DFT results

With PBEsol, we obtain for cubic ZrSrO$_3$ (Pm-3m) a bulk modulus K of 165 GPa. Experiment gives ZrSrO3 (Pnma) a bulk modulus of 157 GPa (powder, quoted from McKnight et al. and Knight and Bull).
With PBE, we obtain for B20 NiSi (P213) a mean atomic volume of 11.5 Å^3/atom. Measurements on NiSi (Pnma) find a volume of 12.15 Å³/atom (diffraction).
With PBEsol, we obtain for TiWO$_4$ (Pnc2) a unit-cell edge length a of 4.940 Å, a lattice parameter b of 4.618 Å, a cell length c of 5.624 Å, a mass density of 7.654 g/cm^3, a nearest-neighbor distance averaged over all atoms of 1.943 Å and a smallest first-neighbour distance of oxygen of 1.928 Å.
With LDA, we obtain for ReTe$_2$ (P-3m1) (remark: doubtful: it includes the strain energy of another functional's geometry) an energy difference ΔE with respect to the trigonal prismatic 2H phase of 130.3 meV per atom.